Simulation summary

With r2SCANh, we obtain for Al7Ga24SbN32 (P1) a calculated VBM–CBM gap of 1.57 eV.
Calculations on SnInAg2Y2 (P3m1) with r2SCAN+rVV10 yield a formation energy from the elements of -0.58 eV per atom.
With r2SCAN meta-GGA, we obtain for kesterite ZnAg2GeS4 (I-4) a ρ of 4.66 g/cm^3, an energy relative to competing phases of -19 meV per atom and a cohesive energy Ec of 3.33 eV per atom. As measured, ZnAg2GeS4 (tetragonal) has a density of 4.6799 g/cm³ (calculated from X-ray lattice parameters).
Calculations on InCdAgS3 (Cm) with r2SCAN meta-GGA yield a ρ of 4.79 g/cm^3, an energy relative to competing phases of 16 meV per atom and a cohesive energy Ec of 3.17 eV per atom.
Calculations on SnAl2S4 (Cccm) with r2SCAN+rVV10 yield an average volume per atom of 22.3 Å³ per atom.
With r2SCAN meta-GGA, we obtain for Mn4N3 (P4/mmm) an average volume per atom of 10.2 Å³ per atom.
With DFT-LDA, we obtain for AlTa3C2 (P63/mmc) an average volume per atom of 12.8 Å³ per atom. Experiment gives it a volume of 13.32 Å³/atom (293 K, diffraction).
With r2SCAN meta-GGA, we obtain for Zr2NiGa8 (P4/mmm) a ρ of 7.34 g/cm^3, an energy relative to competing phases of 34 meV per atom, a cohesive energy Ec of 3.97 eV per atom and a DOS at EF of 0.30 per eV per atom.
With GGA-PBEsol, we obtain for VHf7Sr8N16 (C2/m) an incompressibility of 168 GPa.
With r2SCAN+rVV10, we obtain for kesterite SnZnCuAgSe4 a calculated VBM–CBM gap of 0.09 eV. In experiments on SnZnCuAgSe4 (alloy, I-4), the band gap is 1.12 eV (film).
Calculations on Al2InAu6 (C2/c) with r2SCAN+rVV10 yield an average volume per atom of 18.0 Å³ per atom.
Calculations on zirconium monosulfide (P4/nmm) with r2SCAN meta-GGA yield an area fraction of {001} facets in the Wulff shape of 50.3 %.
Calculations on a neutral Pt-site vacancy (VPt) in PtRbSi (Pnma) with r2SCAN meta-GGA yield a change in total supercell magnetisation on introducing a vacancy of 0.00 μ_B.
With r2SCAN meta-GGA, we obtain for a Sn6PdSr2(223) slab (Cmce) a surface energy γ of 0.67 J m-2.
With the study of doping limits (r2SCAN+rVV10, against HSE06's band edges), we obtain for ordered CdSe0.5S0.5 (P3m1) an n-type Fermi-level limit below EC of -0.79 eV and an E_pin(p-type) − E_VBM of -0.23 eV.
Calculations on FeSi23O48 (C2) with r2SCAN meta-GGA yield an incompressibility of 38 GPa.
With r2SCAN meta-GGA, we obtain for Ga4CoGd2Ge2 (I4/mmm) a magnetization M of 0.00 μB/atom.
Calculations on Be16ZrGe15As32 (P-4) with r2SCANh yield a ρ of 4.87 g/cm^3 and an energy relative to competing phases of 31 meV per atom.
With G0W0 with spin-orbit coupling, we obtain for tetragonal strontium magnesium tungstate a calculated VBM–CBM gap of 5.05 eV. In experiments on Sr2MgWO6 (I4/m), the optical gap is 3.6 eV (at room temperature, from the onset of optical absorption).
Calculations on ZnIr2Si (P4/mmm) with r2SCAN meta-GGA yield an incompressibility of 238 GPa.
With r2SCAN meta-GGA, we obtain for Ir2GaO6 (P321) (remark: the magnetic order is undecided) a magnetization M of 0.00 μB/atom.
With r2SCAN meta-GGA, we obtain for Cu2Pd5La5 (C2/m) a ρ of 7.97 g/cm^3, an energy relative to competing phases of 41 meV per atom, a cohesive energy Ec of 4.67 eV per atom and a DOS at EF of 0.61 per eV per atom.
Calculations on a BiCaLi(100) slab (Pnma) with r2SCAN+rVV10 yield a surface energy γ of 0.82 J m-2.
With HSE06 hybrid DFT, we obtain for CdCu2SiSe4 (I-42m) a calculated VBM–CBM gap of 1.55 eV.
Calculations on AlY16Si31 (Fmm2) with r2SCAN meta-GGA yield a ρ of 4.18 g/cm^3, an energy relative to competing phases of 92 meV per atom, a cohesive energy Ec of 5.02 eV per atom and a DOS at EF of 0.55 per eV per atom.
With r2SCAN+rVV10, we obtain for AlNb2C MAX phase an average volume per atom of 14.5 Å³ per atom.
Calculations on the (120) surface of Y16Al15CrO48 (P-1) with r2SCAN meta-GGA yield a surface energy γ of 1.68 J m-2.
Calculations on ZnAg3Ca4 (Pmm2) with r2SCAN+rVV10 yield a ρ of 4.35 g/cm^3, an energy relative to competing phases of 6 meV per atom, a cohesive energy Ec of 2.77 eV per atom and a DOS at EF of 0.56 per eV per atom.
Calculations on Be15CdHg16Te32 (I-4) with HSEsol yield a calculated VBM–CBM gap of 1.82 eV.
With RPA, on RPBE's structures, we obtain for a RhNiSm2(001) slab (P21/m) a ΔE_ads of CO at the RPA level of -1.92 eV.
Calculations on HfSc4N4 (I4/m) with r2SCAN+rVV10 yield an area-weighted mean surface energy from the Wulff construction of 1.74 J m-2, a Wulff area fraction of the main facet family of 62 %, a flatness of the minimum-surface-energy crystal shape of 1.08, a particle elongation (Gibbs–Wulff construction) of 1, a Wadell sphericity of the Wulff polyhedron of 0.84 and a 5 nm particle formation energy of -1.765 eV per atom.
With r2SCAN meta-GGA, we obtain for a B2 ZnY(111) slab a WF of 3.21 eV.